ScAl2Ge (P4/mmm) by r2SCAN+rVV10 => bulk modulus 89 GPa
RbGaSn3 (I4mm) by r2SCAN+rVV10 => shear modulus 17 GPa, E 45 GPa
Ag3As2K3 (R-3m, rhombohedral) by r²SCAN => electronic contribution to the dielectric constant from r2SCAN 7.50
Cu2Pt5Sn (Pbam, orthorhombic) by r²SCAN => bulk modulus 215 GPa
Cr5N6 (P6_3/mcm, hexagonal), Ni interstitial by r²SCAN => change in cell volume induced by one extra nickel atom 9.0 Å3, total magnetic moment of the cell with one extra Ni atom relative to the pristine cell 0.00 Bohr magnetons
312 MAX phase C2Hf3Sn by r²SCAN => ρ 11.94 g cm⁻³, energy above the lowest-energy combination of other phases -16 meV atom⁻¹, E_coh 7.21 eV per atom, density of states at the Fermi level 0.26 per eV per atom [experiment: density = 12.3 g/cm³ (theoretical density from lattice parameters)]
O6Sc3Y (P2_1/m, monoclinic) by HSE06 with spin-orbit coupling where it matters, over all directions => average electron effective mass 0.94 mₑ
P5Tl (Pmc2_1, orthorhombic) by r²SCAN => volume 23.8 Å³ per atom [experiment: volume = 22.60 Å³/atom (diffraction)]